Computed values

## Cd<sub>4</sub>SrLi (space group P6/mmm)
r2SCAN meta-GGA results
E<sub>f</sub>: -0.3 eV atom⁻¹

## InMgCuTe<sub>3</sub> (space group Cm)
r2SCAN meta-GGA results
E<sub>f</sub>: -0.6 eV atom⁻¹

## CuCo<sub>2</sub>Ge<sub>2</sub> (space group P-6m2)
OFR2 results
E<sub>f</sub>: 0.1 eV atom⁻¹

## Sc<sub>4</sub>S (space group R-3m)
r2SCAN meta-GGA results
E<sub>f</sub>: -0.8 eV atom⁻¹

## PbBaO<sub>3</sub> (space group Imma)
B3LYP results
E<sub>f</sub>: -1.8 eV atom⁻¹

## W<sub>2</sub>TiO<sub>8</sub> (space group C2/c)
r2SCAN meta-GGA results
E<sub>f</sub>: -2.5 eV atom⁻¹

## AgZnInTe3 (space group C222)
r2SCAN meta-GGA results
E<sub>f</sub>: -0.4 eV atom⁻¹

## HfZn<sub>2</sub>O<sub>4</sub> (space group P4<sub>1</sub>22)
B3LYP results
E<sub>f</sub>: -2.5 eV atom⁻¹

## scheelite-type MoSrO<sub>4</sub>
r2SCAN meta-GGA results
E<sub>f</sub>: -2.8 eV atom⁻¹
experiment: formation enthalpy = -1548 kJ/mol (powder, 298.15 K, solution calorimetry)

## MoYB<sub>4</sub> (space group Pbam)
r2SCAN meta-GGA results
E<sub>f</sub>: -0.7 eV atom⁻¹

## GdUTe4 (space group Imm2)
r2SCAN meta-GGA results
E<sub>f</sub>: -1.2 eV atom⁻¹

## HfVO4 (space group C2/m)
r²SCAN+U results
E<sub>f</sub>: -3.1 eV atom⁻¹